{"compound": "cubic TiAu2Zn", "space_group": "Fm-3m, no. 225", "method": "r²SCAN", "volume [A^3/atom]": 16}
{"compound": "trigonal ZrN2O6F2", "space_group": "P-3m1, no. 164", "method": "HSE06+D3", "volume [A^3/atom]": 12}
{"compound": "MnCN2", "space_group": "R-3m", "method": "r²SCAN", "maximum spin magnetic moment on a single atom [μ_B]": 4.346}
{"compound": "monoclinic Na2SbInTe4", "space_group": "P2/m, no. 10", "method": "GGA-PBEsol", "lowest ω_opt(Γ) (< 0 if imaginary) [cm-1]": 33.61}
{"compound": "TiGeO4", "space_group": "I41/a", "system": "on the lattice of HfGeO4", "method": "mBJ", "calculated direct band gap [eV]": 3.338}
{"compound": "V6C3N", "space_group": "R3", "system": "on the lattice of Ta6C3N", "method": "r²SCAN", "DOS near EF (about ±0.2 eV) [states/eV per atom]": 0.834}
{"compound": "cubic ordered NbGe0.25Sn0.75", "space_group": "P-43m, no. 215", "method": "BLYP", "DOS near EF (about ±0.2 eV) [states/eV per atom]": 1.461}
{"compound": "trigonal HfTi2SiC4", "space_group": "P3m1, no. 156", "system": "ε_biax = +1.6% in the (0001) plane, all other strains zero", "method": "r²SCAN+D3(BJ)-ATM", "remark": "doubtful", "ε∞ (isotropic average)": 13.94, "long-wavelength index of refraction (isotropic average)": 3.733}
{"compound": "cubic WO2", "space_group": "Fm-3m, no. 225", "system": "external pressure of 5 GPa", "method": "PET-MAD-S 1.6 (machine-learned potential)", "volume [A^3/atom]": 9, "experimental value": "WO2 (P21/c) at ambient pressure: volume 11.09 Å³/atom (diffraction)"}
{"compound": "orthorhombic In5GaP5Bi", "space_group": "Pmm2, no. 25", "method": "TPSS", "remark": "doubtful: it includes the strain energy of another functional's geometry", "formation energy [eV per atom]": -0.1}
{"compound": "monoclinic HgIn2PbBr4", "space_group": "C2/m, no. 12", "method": "r²SCAN", "formation energy [eV per atom]": -0.9}
{"compound": "orthorhombic ordered Ga0.5Al0.5P0.75Sb0.25", "space_group": "Cmm2, no. 35", "method": "GFN1-xTB (tight binding)", "transverse wave speed cT in a polycrystalline solid [km s⁻¹]": 2.971, "Debye temperature derived from elastic moduli [K]": 347.9}